Eu (No. 229) by HSEsol -> isotropic shear modulus 9.81 GPa, isotropic Young's modulus 23.6 GPa, isotropic Poisson's ratio 0.203 [measured: Eu (bcc, Im-3m): shear modulus 7.8 GPa (300 K), Young's modulus 18.2 GPa, Poisson's ratio 0.152]
AlB2-type TaB2 by BEEF-vdW -> isotropic shear modulus 197 GPa, isotropic Young's modulus 487 GPa, isotropic Poisson's ratio 0.235, elastic constant C11 597 GPa, elastic constant C12 143 GPa, elastic constant C13 210 GPa [measured: shear modulus 228 GPa (powder), Young's modulus 550 GPa]
α-quartz-type GaAsO4 by SCAN -> isotropic shear modulus 22.5 GPa, isotropic Young's modulus 56.4 GPa, isotropic Poisson's ratio 0.256, elastic constant C11 54.8 GPa, elastic constant C12 23.3 GPa, elastic constant C13 24.9 GPa [measured: C11 59.32 GPa (single crystal, Brillouin spectroscopy), C12 21.1 GPa (single crystal, Brillouin spectroscopy)]
Cr2GeC MAX phase (P63/mmc) by BEEF-vdW -> isotropic shear modulus 89.2 GPa, isotropic Young's modulus 228 GPa, isotropic Poisson's ratio 0.277, elastic constant C11 272 GPa, elastic constant C12 122 GPa, elastic constant C13 109 GPa [measured: shear modulus 80 GPa (211 MAX phase), Young's modulus 245 GPa, Poisson's ratio 0.29 (ultrasound)]